Computed values

| Crystal | Space group | Functional | Volume [Å³ per atom] | lab value |
|---|---|---|---|---|
| Ca2Ni7GaP3 | I-4m2 | r2SCAN | 13.7 | - |
| La4PdZn | F-43m | r2SCAN | 29.8 | - |
| Ti5FeSb2 | I4/mcm | r2SCAN | 17.4 | volume 17.76 Å³/atom (diffraction) |
| In3Ga4Sn2 | P-1 | r2SCAN | 24.0 | - |
| SrLa4Cr5O15 | C2/m | r²SCAN+U | 11.6 | - |
| boron thiophosphate | P222 | r²SCAN+rVV10 | 21.2 | BPS4 (I222): volume 22.15 Å³/atom (diffraction) |
| K2NdAcTe4 | P2/m | r²SCAN+rVV10 | 38.9 | - |
| Au12Ge | Im-3 | r2SCAN | 17.9 | - |
| Gd4Ni2Zn3 | P2/m | r2SCAN | 20.9 | - |
| K2Ag2ZrS4 | C222 | r²SCAN+rVV10 | 25.8 | - |
| Al8BC5 | R-3m | r2SCAN | 11.8 | - |
| Pr2ZnPdO6 | P21/c | r2SCAN | 12.3 | - |
| Ba5Al | C2/m | r2SCAN | 55.9 | - |
| RbLiOsBr6 | P312 | r²SCAN+rVV10 | 32.5 | - |
| Hf2Fe5AlB2 | P4/mbm | r2SCAN | 11.6 | - |
| LaAgOS | Pcca | r2SCAN | 19.3 | LaAgOS (P4/nmm): volume 18.53 Å³/atom (diffraction) |